Simulation summary

Task: estimate the DFT (LDA) result for monoclinic TlCuTiSe3 (P21/m) (remark: doubtful: it includes the strain energy of another functional's geometry).
Answer: formation energy from the elements -0.70 eV per atom

Q: What does DFT-r2SCAN give for a neutral Ge-on-As antisite (GeAs) in hexagonal SrRh6GeAs3 (P-6m2) (33-atom cell, from the pure elements)?
A: The ΔEf is 0.02 eV.

Task: estimate the DFT-HSE06 result for a neutral Y-on-La antisite (next to 8 La and 4 Y) in MgLa2Y (P4mm) (32-atom cell, from the pure elements) (remark: doubtful: it includes the strain energy of another functional's geometry).
Answer: ΔEf 0.04 eV

Q: What does MS0 give for a neutral P self-interstitial (P_i) in monoclinic Ga3P2As (C2/m) (36-atom cell, from the pure elements) (remark: doubtful: it includes the strain energy of another functional's geometry)?
A: The ΔEf is 3.21 eV.

Task: estimate the N12 result for CsCaMnCl6 (C2) (remark: doubtful).
Answer: CBM effective mass 7.92 m0

Q: What does DFT-r2SCAN give for monoclinic Ir2BiSbSe2 (P21)?
A: The formation energy from the elements is -0.44 eV per atom.

Q: What does DFT-r2SCAN give for tetragonal Ti3VCo4 (P4/mmm)?
A: The a-axis lattice constant is 2.971 Å, the cell length c is 11.79 Å, the calculated density is 6.866 g/cm^3, the average nearest-neighbour interatomic distance is 2.559 Å and the shortest nearest-neighbor distance is 2.541 Å.

Q: What does HSEsol give for the hexagonal YTlSeTe(11-20) surface (P-6m2) (6.3 Å film) (remark: doubtful: it includes the strain energy of another functional's geometry)?
A: The surface energy σ is 0.59 J/m2.

Task: estimate the HSEsol result for the tetragonal CsLiMgS2(100) surface (I-4m2) (4.2 Å film).
Answer: calculated band gap 3.84 eV

Task: estimate the SevenNet-0 (machine-learned potential) result for tetragonal Sr3Ti2O6 (I4/mmm).
Answer: bulk elastic modulus 109 GPa

Task: estimate the DFT-PBEsol result for a Bi dopant on a Sb site (BiSb) (site 2 of 2) in hexagonal CaSb (P-62m) (1 in 18).
Answer: substitution energy 0.24 eV

Q: What does DFT-HSE06 give for tetragonal V2MnRu3 (P4/mmm) (remark: not the ground state)?
A: The net spin moment is 0.85 μB/atom.

Q: What does MACE-MPA-0 (machine-learned potential) give for the monoclinic PtNiZn3(001) surface (C2/c) (8.6 Å film)?
A: The surface energy σ is 1.02 J/m2.

Task: estimate the DFT-r2SCAN result for the tetragonal ordered Cs0.5Li0.5I(001) surface (P4/nmm) (10.5 Å film).
Answer: surface energy σ 0.07 J/m2

Task: estimate the r²SCAN+SOC result for Li substituting for Au in PtPd2Au (C2/m) (1 in 9).
Answer: density of electronic states g(E) within roughly 0.4 eV on either side of the Fermi level 1.120 states/eV per atom

Task: estimate the HISS result for the hexagonal MgGa2(0001) surface (P63/mmc) (13.6 Å film) (remark: doubtful: it includes the strain energy of another functional's geometry).
Answer: surface energy σ 1.50 J/m2

Task: estimate the N12 result for a neutral Sn-on-Te antisite (SnTe) (site 3 of 4) in trigonal Sn2GeSeTe2 (P3m1) (48-atom cell, from the pure elements) (remark: doubtful: it includes the strain energy of another functional's geometry).
Answer: ΔEf 1.51 eV

Task: estimate the MACE-MPA-0 (machine-learned potential) result for La2Ta2O5Se2 (I4/mmm) (remark: without LO-TO splitting).
Answer: highest optical phonon frequency at Γ 585 cm-1

Task: estimate the HSE06@PBE result for the hexagonal YAuO2(10-10) surface (P63/mmc) (12.2 Å film).
Answer: calculated min. direct gap 3.423 eV

Task: estimate the HISS+SOC result for the double perovskite Sr2YSbO6(010) surface (5.9 Å film).
Answer: electron affinity 1.88 eV

Q: What does HISS give for the hexagonal BaPd2Ga(10-10) surface (P63/mmc) (7.6 Å film)?
A: The work function is 3.00 eV.

Q: What does DFT-PBEsol give for the hexagonal Sr2CaAg6(10-10) surface (P6/mmm) (21.2 Å film)?
A: The surface energy σ is 0.81 J/m2.

Task: estimate the PET-OMat-S (machine-learned potential) result for orthorhombic GeSe (Imm2).
Answer: atomic volume 27.0 Å3/atom
In experiments on GeSe (Pnma), the volume is 22.57 Å³/atom (diffraction).

Task: estimate the SCAN+rVV10 result for tetragonal Ti2Co (I4/mcm).
Answer: calculated band gap 0.00 eV
Experimentally, Ti2Co (Fd-3m) has a band gap of 0 eV (a metal, no gap).

Q: What does AM05 give for Ge substituting for Ni in NiB (Cmcm) (1 in 12) (remark: doubtful: it includes the strain energy of another functional's geometry)?
A: The substitution energy is 4.06 eV.

Q: What does DFT-PBEsol give for a Si dopant on an In site (SiIn) in tetragonal Ag5ZnIn (P4/mmm) (1 in 4)?
A: The density of electronic states g(E) within roughly 0.4 eV on either side of the Fermi level is 0.328 states/eV per atom.

Q: What does SevenNet-l3i5 (machine-learned potential) give for the (100) surface of Hf3RhCo2 (Cmmm) (4.5 Å film)?
A: The surface energy σ is 1.16 J/m2.

Task: estimate the DFT-r2SCAN result for Zn substituting for Al in NiAs-type AlAs (P63/mmc) (1 in 18).
Answer: density of electronic states g(E) within roughly 0.4 eV on either side of the Fermi level 0.231 states/eV per atom

Q: What does DFT-PBEsol give for the (100) surface of HfTi2SiO8 (Cmm2) (9.6 Å film)?
A: The ionization potential is 7.34 eV.

Q: What does DFT-HSE06 give for NbIrPb (F-43m)?
A: The atomic volume is 20.4 Å3/atom.

Task: estimate the DFT-r2SCAN result for the monoclinic RuCo2Ni2(001) surface (C2/m) (10.6 Å film).
Answer: density of electronic states g(E) within roughly 0.2 eV on either side of the Fermi level 1.015 states/eV per atom, spin polarization near the Fermi level -43.49 % and maximum site-projected spin moment 2.125 μB

Q: What does DFT-r2SCAN give for an As dopant on a Si site (As_Si) (site 1 of 5) in tetragonal VMo4Si10 (I4/mmm) (5% As)?
A: The a-axis lattice constant is 3.196 Å, the cell length c is 39.07 Å, the average bond length at the dopant site (10 nearest neighbors) is 2.614 Å and the volumetric strain based on volume per atom is 0.723 %.